DFT results

When Mo [Im-3m] is calculated with DFT-LDA, the volume per atom is 15.1 Å^3/atom. Experimentally, it has a volume of 15.59 Å³/atom (diffraction).